Al₃CoNi₃Pt in P4mm, No. 99, neutral missing cobalt atom (v_Co), 32-atom cell, from the pure elements by HSE (remark: doubtful: it includes the strain energy of another functional's geometry) => E_form 1.07 eV
As₂AuBa₂Cu in P-6m2, No. 187, (11-20) surface plane, 4.4 Å film by HSE (remark: doubtful: it includes the strain energy of another functional's geometry) => surface formation energy 0.61 J/m2
Al₃As₄In₃Sb₂ in P2, No. 3, magnesium-for-indium substitution (Mg_In) (next to 2 As and 2 Sb), 1 in 6 by HSE (remark: doubtful) => substitution energy E_sub 0.28 eV
W2Fe3Si in P63/mmc by rev-vdW-DF2 => N(E) within ~0.4 eV of EF 1.139 states/eV per atom, near-EF spin polarization -28.68 %, largest atomic spin magnetic moment 1.277 μB
Al₂BiSb in I-42d, No. 122, (110) surface plane, 17.7 Å film by GGA-PBEsol => ionisation energy 4.56 eV
IrRu₂Sc₃ in P4/mmm, No. 123 by PET-OMAD-S (machine-learned potential) (remark: without LO-TO splitting) => highest optical phonon frequency at Γ 305 cm-1
Au₈CuSn₂ in Immm, No. 71, neutral missing gold atom (v_Au) (10-fold site), 33-atom cell, from the pure elements by HSE (remark: doubtful: it includes the strain energy of another functional's geometry) => E_form 0.76 eV
CLaMo₂Si₂ in P4/mmm, No. 123, aluminum-for-silicon substitution (Al_Si), 1 in 8 by r²SCAN => a-axis length 4.239 Å, c 5.520 Å, mean distance between the dopant and its 5 nearest neighbours 2.631 Å, volume change per atom 0.901 %
Ga₂Mg₅Rh₄ in P-1, No. 2, (001) surface plane, 7.5 Å film by r2SCAN+D3(BJ)-ATM+SOC (remark: doubtful: it includes the strain energy of another functional's geometry) => surface formation energy 1.88 J/m2
BiIn₂IrO₈ in Cmmm, No. 65, (010) surface plane, 10.4 Å film by mBEEF (remark: not the ground state; doubtful: it includes the strain energy of another functional's geometry) => surface formation energy 0.50 J/m2
ordered In₀.₄Ga₀.₆N in I-4m2, No. 119 by B1WC => calculated max. energy gap near EF 1.549 eV, calculated ε(lowest unoccupied) − ε(highest occupied) 1.549 eV; vs measured: In0.4Ga0.6N (alloy, P63mc): band gap 2.05 eV (film, optical transmission)
Cs2PbTe2 in C2/c, In substituting for Pb, 1 in 6 by GGA-PBEsol => cell spin magnetic moment 1 μB, largest atomic spin magnetic moment 0.196 μB
GeHfMo in Pnma, No. 62, (001) surface plane, 8.3 Å film by BEEF-vdW => calculated band gap Eg 0.00 eV
Al₂La₃ in P4/mbm, No. 127, strontium-for-lanthanum substitution (Sr_La) (6-fold site), 1 in 18 by r2SCAN+SOC => N(E) within ~0.4 eV of EF 1.105 states/eV per atom
AuCoSn₄ in P4/mmm, No. 123 by r2SCAN+rVV10 => volume per atom 21.8 Å^3/atom
PbCO2Cl in C2/m, (110) surface, 16.6 Å film by HSE => surface formation energy 0.13 J/m2
BaInSrZn₆ in P3m1, No. 156 by SevenNet-l3i5 (machine-learned potential) => θD from elastic constants 144.2 K
YZrZn2 in P4/mmm by r²SCAN => a-axis length 3.428 Å, c 6.910 Å, ρ_calc 6.358 g/cm3, mean NN distance 2.932 Å, minimum nearest-neighbour distance 2.884 Å
Ba2SrCa in R3m, (11-20) surface, 8.3 Å film by TASK (remark: doubtful: the cells may differ in a second way, such as a distortion that only some of them made, so their differences needn't come from the stated change) => N(E) within ~0.2 eV of EF 1.425 states/eV per atom
NaBa3IrO6 in R-3c, neutral Ba vacancy, 44-atom cell, from the pure elements by PET-OMat-S (machine-learned potential) => E_form 4.88 eV
BiScSe₃ in R3m, No. 160, titanium-for-scandium substitution (Ti_Sc), 14.3% Ti by vdW-DF2 => cell spin magnetic moment 0.999 μB, largest atomic spin magnetic moment 0.762 μB
HgPd in P2₁3, No. 198, (001) surface plane, 5.2 Å film by r²SCAN => E_vac − EF 4.44 eV
PPtY in P-6m2, No. 187 by v2-sregTM => N(E) within ~0.2 eV of EF 0.381 states/eV per atom, ⟨vF⟩ 5.416 10⁵ m/s
scotlandite (O₃PbS), (010) surface plane, 5.3 Å film by GGA-PBEsol => EA 2.93 eV
ordered Mg₀.₅Zn₀.₅S₀.₇₅Se₀.₂₅ in R3m, No. 160, gallium-for-zinc substitution (Ga_Zn) (next to 4 S), 1 in 8 by r²SCAN => substitution energy E_sub 1.66 eV
CoSeS in P213, (001) surface, 5.6 Å film by PBEsol+SOC => largest atomic spin magnetic moment 0.893 μB, largest single-atom μ_orb (magnitude) 0.084 μB
In₂S₃ in R-3c, No. 167, yttrium-for-indium substitution (Y_In), 1 in 12 by BLYP (remark: doubtful: it includes the strain energy of another functional's geometry) => substitution energy E_sub -4.26 eV
ordered Hf₀.₃₇₅Zr₀.₅Ti₀.₁₂₅N in P3m1, No. 156 by GGA-PBEsol => N(E) within ~0.4 eV of EF 0.272 states/eV per atom, Hill shear modulus 157.4 GPa, Hill Young's modulus EH 395.6 GPa, single-crystal elastic constant C11 518.6 GPa, single-crystal elastic constant C12 152.2 GPa, single-crystal elastic constant C13 132.0 GPa
Mg₃OSc₆ in R-3m, No. 166 by HSE => N(E) within ~0.4 eV of EF 0.919 states/eV per atom
WZ AlAs, (11-20) surface plane, 14.0 Å film by HSE06@PBE => calculated band gap Eg 2.12 eV; vs measured: bulk AlAs (F-43m): band gap 2.16 eV (298 K)
Mg₂Rh in I4/mcm, No. 140 by HSE => N(E) within ~0.4 eV of EF 0.267 states/eV per atom
AsCl₅Fr₂ in I4mm, No. 107 by r2SCAN+rVV10 => calculated max. energy gap near EF 3.446 eV, calculated ε(lowest unoccupied) − ε(highest occupied) 3.446 eV